First-principles data

Sc2GeO5 (C2/c, monoclinic) was studied in SG4, where its volume per atom equals 12.6 A^3/atom. As measured, it has a volume of 12.69 Å³/atom (diffraction). La2TiZnTa2O2 (P-4m2, tetragonal) was studied in DFT-PBEsol, where its volume per atom equals 20.4 A^3/atom. Y2Sc2Ge2N (I4/mmm, tetragonal) was studied in DFT-PBEsol, where its volume per atom equals 19.4 A^3/atom. Within DFT-PBEsol, La2Co2SiGeP2 (P21/m, monoclinic) (ferromagnetically ordered) is found to have a volume per atom of 18.6 A^3/atom. Within DFT-PBEsol, Ti4VIn3 (I4/mmm, tetragonal) is found to have a volume per atom of 17.4 A^3/atom. CdClI (P-1, triclinic) was studied in HSE06+D3, where its volume per atom equals 31.6 A^3/atom. Within PET-MAD-S 1.6 (machine-learned potential), ordered Hf0.25Ti0.75Si (Pmmm, orthorhombic) (uniaxial [100] strain of -3%) is found to have a volume per atom of 15.1 A^3/atom. Within r²SCAN+D3(BJ), C18H16Cl2N4Pd (P-1) (at 1 GPa) is found to have a volume per atom of 9.6 A^3/atom. In the lab, C18H16Cl2N4Pd (P-1) at ambient pressure shows a volume of 10.46 Å³/atom (100 K, diffraction).